Calculated properties

cubic ZrRh3B [Pm-3m, #221] | r²SCAN+rVV10 | volume: 13.8 Å^3/atom
tetragonal UAu2Pb [P4/mmm, #123] | DFT (r2SCAN) | volume: 23.6 Å^3/atom
CdAlBSe4 [I-4] | r²SCAN+rVV10 | volume: 23.5 Å^3/atom
LuRu3B2 [P6/mmm] | DFT (r2SCAN) | volume: 12.9 Å^3/atom; vs lab value: volume 12.88 Å³/atom (diffraction)